First-principles data

When the (100) Sn2Nb surface (space group I4/mmm) (film thickness 3.6 Å) is calculated with PBEsol, the work function is 4.3 eV.
When Pt3RhCa2Si4 (space group P-4m2) is calculated with r2SCAN, the mean density of states in a window of roughly ±0.4 eV centred on EF is 0.384 states/eV per atom.
When As substituting for Se (next to 1 In) in YInSe3 (space group R3m) (1 in 21) is calculated with r2SCAN+D3(BJ), the cell length a is 4.126 Å, the lattice parameter c is 29.17 Å, the avg. dopant–NN distance is 2.502 Å and the per-atom volume change ΔV/V0 is 0.117 %.
When the (001) VLaO4 surface (space group I41/a) (film thickness 11.9 Å) is calculated with HISS+SOC, the calculated Eg is 5.3 eV. When bulk VLaO4 (monoclinic monazite, P21/c) is measured, the band gap is 3.5 eV (powder).
We ran optB88-vdW on a neutral vacancy on the Te sublattice (site 1 of 4) in Zn2SeTe (space group R3m) (supercell size: 48 atoms, reference: pure elements) (remark: doubtful: it includes the strain energy of another functional's geometry) and found that its formation energy is 2.6 eV.
We ran LDA on Ir8Nb (space group I4/mmm) and found that its mean density of states in a window of roughly ±0.2 eV centred on EF is 0.871 states/eV per atom.
We ran HSE06 on Fe substituting for Sn in Sr2SnO4 (space group P42/ncm) (1 in 4) and found that its calculated widest DOS gap near the Fermi level EF is 1.683 eV, its calculated energy of the lowest unoccupied state relative to the highest occupied state is 1.683 eV, its total magnetic moment per cell is 4 μ_B and its maximum atom-resolved spin moment is 3.465 μ_B. When undoped Sr2SnO4 (Cmce) is measured, the optical gap is 4.6 eV (roughly, at an unstated temperature, by optical absorption).
We ran LDA on the (100) MnRbP surface (space group P4/nmm) (film thickness 13.4 Å) (remark: doubtful: it includes the strain energy of another functional's geometry) and found that its E_surf is 0.8 J/m².
We ran HSE06 on a Sc-on-Sr substitution in Ag2CaSr (space group P4/mmm) (substitution level 1/8) and found that its mean density of states in a window of roughly ±0.4 eV centred on EF is 0.601 states/eV per atom.
When Al2FeVMn2Ti2 (space group P-4m2) is calculated with r2SCAN (remark: doubtful), the reflectivity at 589 nm is 49.84 %, the index of refraction at 589 nm is 2.841, the extinction coefficient at 589 nm is 2.811, the index of refraction at 193 nm is 1.373 and the extinction coefficient at 193 nm is 1.938.
When the (11-20) surface of Hg2Zn3Te5 (space group R3m) (4.4 Å film) is calculated with r2SCAN+D3(BJ) (remark: doubtful: it includes the strain energy of another functional's geometry), the E_surf is 0.3 J/m².
We ran SG4 on BiZr (space group P4/nmm) and found that its volume is 24 A^3/atom. In the lab, BiZr (Cmcm) shows a volume of 24.80 Å³/atom (293 K, diffraction).
When the (110) AlVO3 surface (space group P21/m) (film thickness 10.4 Å) is calculated with HSE06 (remark: not the ground state), the E_surf is 1.1 J/m².
When NbLaPO (space group P4/nmm) is calculated with r2SCAN, the ΔEf is -2.2 eV atom⁻¹.
We ran PBEsol on the (100) surface of PdAg4Sn (space group C2/m) (8.6 Å film) and found that its mean density of states in a window of roughly ±0.2 eV centred on EF is 0.239 states/eV per atom.
We ran HSE06 on an Al-on-Sn substitution (next to 2 Ag, 6 Cu and 4 Ni) in Sn3Cu4AgNi4 (space group Cm) (substitution level 1/9) and found that its mean density of states in a window of roughly ±0.4 eV centred on EF is 0.319 states/eV per atom.